ordered AlAs0.875Sb0.125 (space group Pm, #6), uniaxially strained by +2.4% along [010]
functional: PBEsol
mean electron mass: 0.29 m_e

Ni3PbTeO8 (space group Fdd2)
functional: r2SCAN
largest spin moment on one atom: 0.940 μB

R8 Sn (space group R-3)
functional: PBEsol+D3(BJ)
density of states within about 0.2 eV of the Fermi level: 0.205 states/eV per atom

Mo3Fe3Sn2 (space group Amm2, #38), uniaxially strained by -1.2% along [001]
functional: PBEsol
density of states within about 0.2 eV of the Fermi level: 0.631 states/eV per atom
spin polarisation near the Fermi level: 2.31 %
largest spin moment on one atom: 2.236 μB
energy relative to the unstrained cell: 1.255 meV/atom
uniaxial stress, positive in tension: -2.138 GPa

rhombohedral tungsten disulfide, +1.2% shear, axes [1-100] and [0001]
functional: LDA
remark: without LO-TO splitting
top optical phonon: 437 cm-1
experiment: unstrained WS2 (P63/mmc): highest zone-centre phonon 438.3 cm⁻¹ (powder, 300 K, infrared reflectance)

InAl3Sb4 (space group Pmm2), -0.75% biaxial strain in the (100) plane
functional: HSE06@PBE
theoretical smallest direct gap: 1.439 eV

AlB3N4 (space group Pmm2)
functional: PBE+D3(BJ)
theoretical smallest direct gap: 2.741 eV

SnSSe, sheet
functional: HSE06@PBE
remark: doubtful
ionization energy: 6.45 eV

TiRuO4 (space group Pmn21, #31), uniaxially strained by -2.25% along [001]
functional: PBEsol
volume: 10.3 Å³/atom

InSc2Al3N6 (space group Amm2, #38)
functional: r2SCAN
energy of formation: -1.29 eV/atom

Ti2PdZn (space group P4/mmm, #123), -2% biaxial strain parallel to (001)
functional: PET-OMAD-S (machine-learned potential)
remark: without LO-TO splitting
top optical phonon: 264 cm-1

1T-tin diselenide
functional: LDA
volume: 24.4 Å³/atom
experiment: volume 25.64 Å³/atom (diffraction)

TiV3O8 (space group P2/m, #10), -0.5% biaxial strain parallel to (001)
functional: PBEsol
net moment: 0.25 μB/atom

sodium arsenide (space group P63/mmc, #194)
functional: SevenNet-l3i5 (machine-learned potential)
remark: without LO-TO splitting
top optical phonon: 192 cm-1

Ho2CrAs2 (space group P3m1)
functional: PBE
energy of formation: -0.87 eV/atom

ordered Sc0.5In0.25Ga0.125Al0.125N (space group Cm, #8), uniaxially strained by +1.5% along [010]
functional: LDA
remark: doubtful
mean electron mass: 0.43 m_e

LuAl2GaO6 (space group R3, #146)
functional: PBEsol
mean electron mass: 0.36 m_e

InGa2BN4 (space group Cm, #8)
functional: GW (G0W0@PBE)
theoretical smallest direct gap: 2.115 eV

antiperovskite Fe3GaC, spin polarisation off
functional: r2SCAN
remark: doubtful: it includes the strain energy of another functional's geometry
energy relative to the ferromagnetic start: 276.2 meV per Fe atom

BaGeCO (space group P3m1, #156)
functional: LDA
energy of formation: -0.73 eV/atom

ordered Mg0.5Zn0.5O (space group R-3m, #166), uniaxially strained by -0.8% along [1-100]
functional: PBEsol
energy relative to the unstrained cell: 0.520 meV/atom
uniaxial stress, positive in tension: -2.001 GPa

Li2NbBiO6 (space group R3, #146)
functional: PW91
theoretical smallest direct gap: 1.513 eV

W2MoSi6 (space group C2/m)
functional: PET-OMat-S (machine-learned potential)
volume: 13.6 Å³/atom

InGaAl2S6 (space group R3)
functional: MACE-MPA-0 (machine-learned potential)
energy of formation: -0.74 eV/atom

ErMn9Cd2 (space group P4/mbm)
functional: PBE
lattice constant a: 8.433 Å
lattice constant c: 5.017 Å

Al6Sb5As (space group Pm, #6)
functional: PBEsol
lattice constant a: 7.452 Å
lattice constant b: 4.309 Å
lattice constant c: 10.54 Å
density: 4.151 g/cm³
mean distance to the nearest neighbour: 2.600 Å
β of the conventional cell: 90.06 °

ZrSi5N8 (space group Pm, #6)
functional: HSE06@PBE
theoretical band gap: 4.10 eV

Ge2MoCrTe6, sheet
functional: PBE
ionization energy: 5.04 eV

ordered W0.25Mo0.75S0.5Te1.5 (space group Imm2, #44)
functional: rev-vdW-DF2
remark: doubtful
hole mass (harmonic mean over directions): 1.905 m_e

In4Sn (space group C2/m, #12), +0.75% biaxial strain parallel to (001)
functional: PBE
volume: 27.5 Å³/atom

HfZr (space group P-6m2), +2% biaxial strain in the (0001) plane
functional: PBEsol
remark: without LO-TO splitting
top optical phonon: 140 cm-1

Ti2SiGe (space group Pmmm)
functional: PBEsol
remark: without LO-TO splitting
top optical phonon: 368 cm-1